Simulation summary

crystal	space group	case	functional	remark	result	experimental value
ordered BaZr0.5Ti0.5O3	P4/mmm	uniaxial strain ε = +2% along [110]	LDA	-	mean atomic volume 13.4 Å^3/atom	-
ordered Ga0.625Al0.375As0.25Sb0.75	Pm	uniaxial strain ε = +2.4% along [010]	PBEsol	-	mean atomic volume 27.6 Å^3/atom	-
Cr6Na3O13	C2/m	-	PBE+U	-	net spin moment 0.59 μB per atom	-
ordered Ge0.1Si0.9	R3m	-	SevenNet-0 (machine-learned potential)	-	mean atomic volume 20.7 Å^3/atom	-
KLiSnN2	P-4m2	-0.5% biaxial strain in the (100) plane	PBEsol	-	lowest Γ-point phonon frequency excluding acoustic modes (imaginary reported as negative) 91.65 cm-1	-
TiSi2O6	C2	-	HSE03	-	calculated band gap 5.61 eV	-
ordered Sr0.5Ca0.5GaHF4	I4/mmm	-	PBEsol	-	directionally averaged hole effective mass (harmonic mean) 7.369 mₑ	-
TaZrHf2O8	Amm2	uniaxial strain ε = -4.5% along [010]	PBEsol	-	distance from Zr to its farthest first-shell neighbor 2.389 angstrom; mean ε_trans 1.731 %	-
HgLiB2C2	P-3m1	-	PBE	-	calculated density 6.469 g/cm3; average nearest-neighbor distance 1.919 angstrom; length of lattice vector a 2.770 angstrom; unit cell dimension c 9.779 angstrom; average Hg-site bond length (18 nearest neighbors) 3.279 angstrom	-
ordered Ga0.5Al0.5Sb	Pm	uniaxial strain ε = +0.8% along [010]	CHGNet 0.3.0 (machine-learned potential)	-	mean atomic volume 29.8 Å^3/atom	-
NbWS4	C2/m	under an applied pressure of 3 GPa	PBE+D3(BJ)	-	length of lattice vector a 23.87 angstrom; unit-cell edge length b 3.202 angstrom; unit cell dimension c 5.557 angstrom; calculated density 6.514 g/cm3; average nearest-neighbor distance 2.408 angstrom; average Nb-site bond length (6 nearest neighbors) 2.440 angstrom	-
NiTa2O6	P42/mnm	-	MACE-MPA-0 (machine-learned potential)	-	mean atomic volume 11.7 Å^3/atom	volume = 11.33 Å³/atom (diffraction)
SnZrPb2O6	Amm2	(001) plane strained biaxially by -1%	PBE	-	conduction-band effective mass 0.33 mₑ	-
ScAsSe2Te	R3m	with the lattice vectors of ScSbSe2Te	PBE+D3(BJ)	-	average nearest-neighbor distance 2.749 angstrom; average As-site bond length (6 nearest neighbors) 2.871 angstrom	-
Sn2LaNaO6	I-42m	-	mBJ	doubtful	directionally averaged hole effective mass (harmonic mean) 2.323 mₑ	-
ordered GaSb0.75As0.25	P3m1	-	PBEsol	-	calculated band gap 0.00 eV	GaSb0.75As0.25 (alloy, F-43m): band gap = 0.68 eV (polycrystal, 300 K, optical)